Calculations on tetragonal CuPS3 in P4_2/mnm with PBEsol yield an average volume per atom of 20.4 Å3/atom.
Calculations on rock-salt HfN in Fm-3m with optB88-vdW yield an average volume per atom of 11.6 Å3/atom. When it is measured, the volume is 11.53 Å³/atom (diffraction).
Calculations on InB6P7 in Imm2 with PBEsol yield an average volume per atom of 12.9 Å3/atom.
With r²SCAN, we obtain for CeIr in P63/mmc an average volume per atom of 23.0 Å3/atom.
With r²SCAN, we obtain for tetragonal Y2CuO2 in I4/mmm an average volume per atom of 17.6 Å3/atom.
With HISS, we obtain for Al2BiAsTe4 in P2/m an average volume per atom of 26.8 Å3/atom.
Calculations on hexagonal ZnTe in P6_3mc (uniaxially strained by +1.5% along [0001]) with PBEsol yield an average volume per atom of 28.2 Å3/atom. In the lab, unstrained ZnTe (P63mc) shows a volume of 27.59 Å³/atom (diffraction).
Calculations on monoclinic Sc2InAlN4 in Pm (uniaxially strained by -2% along [010]) with PBEsol yield an average volume per atom of 13.3 Å3/atom.
With PET-OMat-S (machine-learned potential), we obtain for Cd6ZnSe7 in R3m an average volume per atom of 29.0 Å3/atom.
Calculations on monoclinic In3BSbPAs2 in Cm with r²SCAN yield an average volume per atom of 25.1 Å3/atom.
Calculations on Hf3SnH in Pm-3m with LDA yield an average volume per atom of 16.4 Å3/atom.
With r²SCAN, we obtain for Sr2AlNbO6 in Fm-3m (+1.6% uniaxial strain along [110]) an average volume per atom of 11.9 Å3/atom.